Calculated properties

Task: estimate the r²SCAN+rVV10 result for Ga2AlNP2 in Imm2, #44 (under 10 GPa pressure).
Answer: theoretical smallest direct gap 0.815 eV

Task: estimate the MACE-MPA-0 (machine-learned potential) result for Ir2Si in P63/mmc, #194.
Answer: energy of formation -0.30 eV/atom

Experiment gives CsBr (Pm-3m) a band gap of 7.18 eV.
Q: What does GW (G0W0@LDA) give for rock salt CsBr?
A: The theoretical band gap is 6.76 eV.

Task: estimate the PBEsol result for hP12-WB2 in P63/mmc.
Answer: density of states within about 0.4 eV of the Fermi level 0.263 states/eV per atom

Experimentally, Ru (hexagonal, P63/mmc) has a bulk modulus of 321 GPa.
Q: What does r2SCAN give for face-centered cubic Ru?
A: The bulk modulus is 333 GPa.

Experiment gives LaPtSi (I41md) a = 4.247, c = 14.515 Å (powder XRD).
Q: What does LDA give for LaPtSi in I41md, #109?
A: The density is 9.428 g/cm³, the mean distance to the nearest neighbour is 2.655 Å, the lattice constant a is 4.212 Å, the lattice constant c is 14.38 Å and the mean distance from the Pt site to its 3 nearest neighbours is 2.414 Å.

Q: What does PBEsol give for MgZn3O4 in P3m1, #156 (ε_biax = -1% in the (10-10) plane)?
A: The lattice constant c is 20.54 Å, the density is 5.022 g/cm³, the mean distance to the nearest neighbour is 1.967 Å, the shortest distance from O to its first shell of neighbours is 1.955 Å, the longest distance from O to its first shell of neighbours is 1.983 Å and the strain normal to the (10-10) plane is 1.110 %.

Q: What does PET-OMAD-S (machine-learned potential) give for CaPbTe2 in P4/mmm (remark: without LO-TO splitting)?
A: The top optical phonon is 149 cm-1.

Task: estimate the PBEsol result for YMnAl in P4/nmm (on the lattice of YMnSi).
Answer: mean distance to the nearest neighbour 2.594 Å and mean distance from the Al site to its 4 nearest neighbours 2.454 Å

Task: estimate the PET-OMAD-S (machine-learned potential) result for Cu2TlInSe4 in I-4.
Answer: lowest optical phonon at the zone centre (negative if imaginary) 48.91 cm⁻¹

Task: estimate the r2SCAN result for TaN in P63mc, #186.
Answer: density of states within about 0.2 eV of the Fermi level 0.175 states/eV per atom

Task: estimate the PBEsol result for Ag2CoSn in Pm, #6 (opposite spins on successive (010) layers).
Answer: density 9.979 g/cm³ and mean distance to the nearest neighbour 2.649 Å

Q: What does PBEsol give for Pb2SiGe3 in P3m1 (on the lattice of Sn2SiGe3)?
A: The density of states within about 0.2 eV of the Fermi level is 0.120 states/eV per atom.

Q: What does PBE give for MoRuSiGe in Pmm2?
A: The energy of formation is -0.19 eV/atom.

Q: What does PBEsol give for Cs2Ni3P2I2 in Fmm2, #42 (+1% biaxial (100) strain at constant perpendicular cell length)?
A: The mean distance to the nearest neighbour is 2.598 Å, the shortest distance from Cs to its first shell of neighbours is 3.643 Å and the longest distance from Cs to its first shell of neighbours is 3.973 Å.

Q: What does PET-OMat-S (machine-learned potential) give for FeCoAgPb in F-43m, #216 (remark: without LO-TO splitting)?
A: The top optical phonon is 147 cm-1.

Measurements on unstrained BaS (Fm-3m) find a density of 4.25 g/cm³ (given as specific gravity).
Q: What does PBEsol give for rock-salt BaS in Fm-3m (-1% uniaxial strain along [110])?
A: The density is 4.414 g/cm³, the mean distance to the nearest neighbour is 3.167 Å, the shortest distance from S to its first shell of neighbours is 3.167 Å, the longest distance from S to its first shell of neighbours is 3.177 Å and the mean transverse strain is 0.299 %.

In the lab, PtBi (B8_1, P63/mmc) at ambient pressure shows a band gap of 0 eV (a metal, no gap).
Q: What does r2SCAN give for NiAs-type PtBi in P63/mmc (at 1.5 GPa)?
A: The theoretical band gap is 0.00 eV.

Task: estimate the MACE-MPA-0 (machine-learned potential) result for FeMnB2 in I-4m2, #119 (remark: without LO-TO splitting).
Answer: top optical phonon 781 cm-1

Task: estimate the PBE+D3(BJ) result for Sb4Se3Te3 in P-1, #2 (ε_biax = +1% in the (001) plane) (remark: doubtful: it relaxed to a cell whose proportions differ from the given one's by over 8%).
Answer: volume 29.2 Å³/atom

Task: estimate the PBEsol result for Hf5NbN6 in P-3m1, #164.
Answer: density of states within about 0.4 eV of the Fermi level 0.318 states/eV per atom

In the lab, LiF (Fm-3m) shows a band gap of 13.7 eV (single crystal, direct).
Q: What does LDA give for LiF?
A: The theoretical smallest direct gap is 9.292 eV.

Task: estimate the SevenNet-0 (machine-learned potential) result for YLuO3 in P-3m1, #164 (remark: without LO-TO splitting).
Answer: top optical phonon 517 cm-1

Task: estimate the PET-OMat-S (machine-learned potential) result for Fe2CoPd in P4/mmm, #123.
Answer: energy of formation -0.02 eV/atom

Q: What does LDA give for AuIn2Bi2 in I4mm, #107?
A: The volume is 25.1 Å³/atom.

Task: estimate the r2SCAN result for In2GaP2As in P3m1, #156.
Answer: shear modulus (Hill average) 36.69 GPa, Young's modulus (Hill average) 93.45 GPa, elastic constant C11 122.1 GPa, elastic constant C12 42.53 GPa and elastic constant C13 37.16 GPa

Q: What does PBE give for a sheet of CrNbTe4 (+4% biaxial strain in its plane)?
A: The mean distance to the nearest neighbour is 2.759 Å, the height between the outermost atoms is 3.460 Å, the shortest distance from Cr to its first shell of neighbours is 2.748 Å and the longest distance from Cr to its first shell of neighbours is 2.749 Å.

In the lab, CuZn (Pm-3m) shows a = 2.945 Å (diffraction) and a density of 8.32 g/cm³ (zhanghengite, calculated from X-ray cell).
Q: What does PBE give for β-brass (CuZn) in Pm-3m?
A: The lattice constant a is 2.959 Å, the density is 8.261 g/cm³ and the mean distance to the nearest neighbour is 2.563 Å.

Task: estimate the PBEsol result for GeNi2O4 in Fd-3m, #227.
Answer: theoretical band gap 0.59 eV

Q: What does PBE+D3(BJ) give for VSnTe4 in P2/m?
A: The energy of formation is -0.19 eV/atom.

Task: estimate the rev-vdW-DF2 result for Mo2SSe2Te in P3m1, #156.
Answer: energy of formation -0.63 eV/atom

Q: What does PBE give for KLiTa2O6 in R32, #155?
A: The hole mass (harmonic mean over directions) is 2.206 m_e.